Crystal	Space group	System	Method	Remark	Result	experiment
Hf2NbCr2N5	R3m	-	MACE-MPA-0 (machine-learned potential)	without LO-TO splitting	top zone-centre optical mode 480 cm-1	-
Au2O2Se	I4/mmm	-	MACE-MPA-0 (machine-learned potential)	-	volume 14 Å³ per atom	-
Sr2TiReO6	Fm-3m	-	GGA-PBEsol	-	lattice parameter a 7.815 Å; mass density 7.032 g/cm^3; average distance from each atom to its closest neighbor 2.115 Å	-
Ti6GaSb	P-6m2	at 7.5 GPa	r2SCAN meta-GGA	-	volume 16 Å³ per atom	-
Pb2TiSnO6	Pmm2	at 2 GPa	GGA-PBEsol	-	lattice parameter a 3.983 Å; b-axis lattice constant 7.905 Å; c-axis length 4.109 Å; mass density 8.690 g/cm^3; average distance from each atom to its closest neighbor 2.042 Å; min. Sn–1NN distance 1.995 Å	-
ZrSi3O8	P2/m	-	DFT-LDA	-	mass density 4.740 g/cm^3; average distance from each atom to its closest neighbor 1.806 Å; lattice parameter a 4.308 Å; b-axis lattice constant 2.801 Å; c-axis length 8.810 Å; ∠(a, c) of the conventional cell 90.10 degrees	-
GeC7	P-43m	-0.5% biaxial strain in the (001) plane	GFN1-xTB (tight binding)	-	volume 7 Å³ per atom	-
ordered Hf0.5Zr0.25Ti0.25O2	P-42m	-1.5% biaxial strain in the (001) plane	SevenNet-l3i5 (machine-learned potential)	-	strain energy per atom 6.091 meV per atom; avg. in-plane stress (+ = tension) -6.003 GPa	-
ordered CdSe0.5S0.25Te0.25	Pmm2	-3% uniaxial strain along [100]	PET-OMAD-S (machine-learned potential)	-	volume 28 Å³ per atom	-
Al4B4Sb5As3	P3m1	-	GGA-PBE	-	volume 22 Å³ per atom	-
ordered In0.5Ga0.5Se	-	two-dimensional (2D) nanosheet	GGA-PBE	-	calculated energy gap 1.7 eV	-
LiSiNO	Pca21	-3.6% uniaxial strain along [010], other dimensions held	PBE+D3	-	me* 0.50 m₀	-
ordered AlP0.5As0.25Sb0.25	Cm	+1.5% uniaxial strain along [010]	GFN1-xTB (tight binding)	-	volume 22 Å³ per atom	-
YGeVO5	P-1	-	r2SCAN meta-GGA	-	magnetic moment 0.2 Bohr magnetons per atom	-
BiScAl2O6	I-42m	at 4 GPa	DFT-LDA	-	directional harmonic mean hole mass ⟨1/mh*⟩⁻¹ 0.921 m₀	-
4H-zinc sulfide	P6_3mc	+1.6% biaxial strain in the (0001) plane, other dimensions held	GGA-PBEsol	-	strain energy per atom 5.104 meV per atom; avg. in-plane stress (+ = tension) 2.808 GPa	-
cesium silver antimony bromide double perovskite	Fm-3m	-	GGA-PBE	-	enthalpy of formation -1.2 eV atom⁻¹	-
Hf2Ti2MoN5	R3m	-	GGA-PBE	-	volume 11 Å³ per atom	-
MgFeO2	R-3m	-	GGA-PBEsol	-	mass density 4.950 g/cm^3; average distance from each atom to its closest neighbor 2.094 Å; lattice parameter a 2.950 Å; c-axis length 14.97 Å; mean bond length between the Fe site and its 6 nearest neighbours 2.147 Å	-
ordered Si0.375Ge0.625	Pm	+2% biaxial strain in the (010) plane	GGA-PBEsol	doubtful	strain energy per atom 9.256 meV per atom	-
Ag2ZnPbS4	I-42m	+1.2% biaxial strain in the (100) plane	GGA-PBE	-	c-axis length 12.15 Å; mass density 5.224 g/cm^3; average distance from each atom to its closest neighbor 2.450 Å; min. S–1NN distance 2.380 Å; d_max from S to its first coordination shell 2.609 Å; out-of-plane strain normal to (100) -1.774 %	-
bcc iron	Im-3m	-1.5% biaxial strain in the (001) plane	SevenNet-l3i5 (machine-learned potential)	-	strain energy per atom 1.521 meV per atom; avg. in-plane stress (+ = tension) -1.360 GPa	-
NaMoSO	R3m	-	PET-OMAD-S (machine-learned potential)	-	lowest zone-centre optic mode frequency (negative when imaginary) 165.4 cm-1	-
In3Ga3AsSb5	Cm	-	GGA-PBE	-	calculated energy gap 0.0 eV	-
SrGa2P2	P6_3/mmc	on the lattice of CaGa2P2	GGA-PBE	-	calculated energy gap 0.0 eV	-
Cs2Zn3N2S	P6/mmm	-	MACE-MPA-0 (machine-learned potential)	-	volume 30 Å³ per atom	-
Ag2V3S6Te	P-62m	-	r2SCAN meta-GGA	-	volume 18 Å³ per atom	volume 17.74 Å³/atom (293 K, diffraction)
Ga2AlN2Sb	Imm2	-	GGA-PBEsol	-	lowest zone-centre optic mode frequency (negative when imaginary) 45.32 cm-1	-
Ti2Ag	I4/mmm	at 3 GPa	r2SCAN meta-GGA	-	electronic density of states near the Fermi level (within about 0.2 eV) 0.627 states/eV per atom; ⟨vF⟩ 3.630 10⁵ m/s	-
NaZnHI2	Pmmm	-	GGA-PBEsol	-	calculated minimum direct band gap 1.086 eV	-
C54 niobium disilicide	Fddd	-	GGA-PBE	-	electronic density of states near the Fermi level (within about 0.2 eV) 0.323 states/eV per atom	-
Mg3N2O8	P2_1/c	+1% uniaxial strain along [001]	GGA-PBE	-	lattice parameter a 4.674 Å; b-axis lattice constant 8.399 Å; c-axis length 8.678 Å; mass density 2.660 g/cm^3; average distance from each atom to its closest neighbor 1.534 Å; min. Mg–1NN distance 2.001 Å	-